compound & symmetry & case & method & remark & result & experimental value \\
\hline
AgPS & Pnma & +1.2% biaxial strain in the (001) plane & PET-OMAD-S (machine-learned potential) & - & volume 20 Å³/atom & - \\
In$_{3}$NAs$_{2}$ & P3m1 & - & DFT-HSE06 & - & density of states within about 0.2 eV of the Fermi level 0.085 states/eV per atom & - \\
double perovskite Ba$_{2}$InTaO$_{6}$ & - & - & DFT-PBEsol & doubtful: the cell's symmetry or starting geometry may have kept it from a lower structure & lowest optical phonon at the zone centre (negative if imaginary) -35.25 cm⁻¹ & - \\
CsCaAs & P4/nmm & - & DFT-PBEsol & - & elastic constant C33 34.56 GPa; elastic constant C44 6.86 GPa; Poisson's ratio (Hill average) 0.277; longitudinal speed of sound in a polycrystal 3.118 km/s; transverse speed of sound in a polycrystal 1.731 km/s; elastic Debye temperature 174.1 K & - \\
SnTiO$_{3}$ & P2$_{1}$/m & - & r2SCAN+rVV10 & without LO-TO splitting & highest zone-center phonon frequency 793 cm-1 & SnTiO3 (R-3): highest zone-centre phonon 706 cm⁻¹ (powder, 300 K, Raman) \\
Cs$_{3}$KH$_{4}$O$_{4}$ & P1 & - & DFT-PBEsol & - & static dielectric constant 12 & - \\
Cd2OTe & P3m1 & at 1 GPa & DFT-r2SCAN & - & lattice constant a 3.993 Å; lattice constant c 6.941 Å; density 6.383 g/cm³; mean distance to the nearest neighbour 2.349 Å; mean distance from the Te site to its 4 nearest neighbours 2.775 Å & - \\
BaSn$_{2}$F$_{6}$ & Immm & - & DFT-PBEsol & - & formation energy -2.8 eV/atom & - \\
MgZn$_{7}$SSe$_{7}$ & P3m1 & - & PET-OMAD-S (machine-learned potential) & - & volume 22 Å³/atom & - \\
AlPS$_{2}$TeSe & P1 & - & DFT-r2SCAN & - & static dielectric constant 8 & - \\
YIr$_{3}$B$_{2}$ & P6/mmm & - & DFT-PBEsol & without LO-TO splitting & highest zone-center phonon frequency 656 cm-1 & - \\
LiCaN & P42/mmc & - & r2SCAN+rVV10 & - & volume 15 Å³/atom & - \\